Calculations on calcite lutetium orthoborate with r²SCAN+rVV10 (remark: without LO-TO splitting) yield a highest zone-center phonon of 1251 cm⁻¹. With r²SCAN, we obtain for cubic WTaBaO6 (space group F-43m) a volume of 13.7 Å³ per atom. With r²SCAN+rVV10, we obtain for orthorhombic HgTl2Br4 (space group Pbam) a density of 6.70 g/cm³ and a cohesive energy of 2.39 eV/atom. With r²SCAN, we obtain for LiTl2ScF6 (space group P-3m1) a formation energy of -3.06 eV per atom. Calculations on Mn2Rh3Sb (space group P-3m1) with r²SCAN yield a volume of 15.0 Å³ per atom. Calculations on Sc(ClO4)(SO4) (space group Fmm2) with PBE0 yield a formation energy of -1.22 eV per atom. Calculations on Be2ScAlSi2O8(OH)2 (space group Pc) (no spin) with r²SCAN+rVV10 yield a volume of 9.1 Å³ per atom. With PBE, we obtain for orthorhombic RhCoP (space group Pnma) a largest atomic moment of 0.16 μB, a magnetisation of 0.06 T, a size of the spin polarisation at Fermi level of 25 % and a lead of parallel spins over the best other order of 0.0 meV per magnetic atom. Calculations on trigonal FeS (iron monosulfide) (space group P321) with r²SCAN yield a density of 4.87 g/cm³, an energy above competing phases of 59 meV/atom and a cohesive energy of 4.30 eV/atom. In the lab, FeS (phase not stated) shows a density of 4.6 g/cm³ (293 K) and a cohesive energy of 792 kJ/mol, or 4.1 eV per atom (heats of formation). Calculations on hexagonal BaKSb (space group P6_3/mmc) with r²SCAN yield a magnetic moment of 0.00 μB per atom. Calculations on YNi2In (space group Pmma) with r²SCAN yield a volume of 17.6 Å³ per atom. Calculations on cubic Au3Li4I13 (space group P23) with PBE yield a volume of 70.1 Å³ per atom. Calculations on cubic IrHo (space group Pm-3m) with PBE yield a volume of 19.8 Å³ per atom. In experiments on IrHo (Pm-3m), the volume is 19.36 Å³/atom (diffraction). Calculations on orthorhombic SnGeTe2 (space group Pmn2_1) with rev-vdW-DF2 yield a density of 6.16 g/cm³, an energy above competing phases of 47 meV/atom and a states at Fermi level of 0.01 per eV per atom. With PBE, we obtain for monoclinic TiMnLiO4 (space group C2/c) a magnetic moment of 0.00 μB per atom. Calculations on orthorhombic U2PN5 (space group Cmc2_1) with r²SCAN yield a calculated band gap of 0.23 eV. With r²SCAN, we obtain for cubic CdC2N2 (space group P-43m) a volume of 26.3 Å³ per atom. With r²SCAN+rVV10, we obtain for monoclinic Au2KAsP2 (space group C2/c) a volume of 22.3 Å³ per atom. With r²SCAN, we obtain for tetragonal Al2Th3 (space group P4/mbm) (remark: the magnetic order is undecided) a largest atomic moment of 0.14 μB, a magnetisation of 0.07 T, a size of the spin polarisation at Fermi level of 0.0 % and a lead of parallel spins over the best other order of 1 meV per magnetic atom. Calculations on tetragonal ScOF (scandium oxide fluoride) (space group I4_1md) with HSE06 yield a volume of 13.9 Å³ per atom. As measured, ScOF (P21/c) has a volume of 11.46 Å³/atom (diffraction). With PBE, we obtain for triclinic PdRbCs6Te2 (space group P1) a density of 3.37 g/cm³ and a cohesive energy of 1.94 eV/atom. With r²SCAN, we obtain for tetragonal IrNiP (space group P4/nmm) a formation energy of -0.43 eV per atom. With r²SCAN, we obtain for tetragonal Mn2GeO6 (space group P-42_1m) a density of 5.57 g/cm³ and a cohesive energy of 4.98 eV/atom. Calculations on tetragonal SrRa2Te6 (space group I422) with r²SCAN+rVV10 yield a density of 6.17 g/cm³, an energy above competing phases of 34 meV/atom and a cohesive energy of 3.60 eV/atom.